Computed values

r²SCAN+rVV10+SOC predicts that VSn2Se6 in P-31m (remark: not the ground state; doubtful) has a computed energy band gap of 0.00 eV.
r2SCAN gives SiO2 in I41/amd (initial symmetry I41/amd) a lowest Γ-point phonon frequency excluding acoustic modes (imaginary reported as negative) of -30.91 1/cm, an ε∞ (isotropic average) of 1.819, a mean long-wavelength refractive index of 1.349 and an optical birefringence (extraordinary minus ordinary) of -0.002. When SiO2 (amorphous) is measured, the electronic permittivity is 2.15 (high-frequency dielectric constant). When SiO2 (quartz, P3121) is measured, the refractive index is 1.544 (at 589 nm, birefringent) and the size of the birefringence is 0.009 (amethyst quartz).
PBEsol gives Fe5Co6In in Immm a calculated density of 8.914 g/cm^3, an average nearest-neighbor distance ⟨dNN⟩ of 2.405 Å, an a-axis length of 4.016 Å, a unit cell dimension b of 5.752 Å, a lattice parameter c of 12.06 Å and a mean In-site bond distance (CN = 8) of 2.554 Å.
PBEsol predicts that MnP-type IrSi in Pnma (+0.5% biaxial strain in the (001) plane) has a mean atomic volume of 14.1 Å^3/atom. Measurements on unstrained IrSi (Pnma) find a volume of 13.99 Å³/atom (diffraction).
PBEsol predicts that RhAl3 in P63/mmc has a formation energy per atom of -0.64 eV per atom.
HSE06+D3 gives C3H12GaN in R3m (P = 6 GPa) (remark: doubtful) a me* of 1.61 m_e.
SCAN+rVV10 gives ordered GaSCl0.5I0.5 in Pmm2 (fixed Cr2S2ClI cell) a computed energy band gap of 1.03 eV.
revTPSS predicts that a sheet of InSe has a VBM depth below vacuum of 6.11 eV.
HSE06 gives NaCu3S2 in R-3m (remark: doubtful: it includes the strain energy of another functional's geometry) a formation energy per atom of -0.41 eV per atom.
HSE06 predicts that Sc2LiAgS4 in Ima2 has a formation energy per atom of -1.62 eV per atom.
HSE06 predicts that body-centered tetragonal NbO2 in I41/a (P = 1.5 GPa) has a computed energy band gap of 1.48 eV. In the lab, NbO2 (I41/a) at ambient pressure shows a band gap of 0.88 eV.
HSE06 gives VCoSi in R-3m a computed direct band gap of 0.898 eV, a hole eff. mass (directional harmonic avg.) of 0.922 m_e, a modulus of rigidity (Hill average) of 94.64 GPa, a Hill-averaged Young's modulus of 245.8 GPa, a c11 of 314.3 GPa and a c12 of 151.0 GPa.
MACE-MPA-0 (machine-learned potential) predicts that Ir2ZnAl in P42/mmc has a polycrystalline transverse sound velocity of 2.768 km/s and an elastic Debye temperature θD of 384.1 K.
LDA predicts that TiNb2Si2 in P4/mbm (-2.25% (001) biaxial strain) has a density of states within about 0.2 eV of the Fermi energy of 0.287 states/eV per atom.
r2SCAN predicts that WV3O8 in Cmmm has a magnetic moment per atom of 0.42 Bohr magnetons per atom.
r2SCAN predicts that Sr2CuF8 in C2/m has a mean Sr-site bond distance (CN = 8) of 2.500 Å.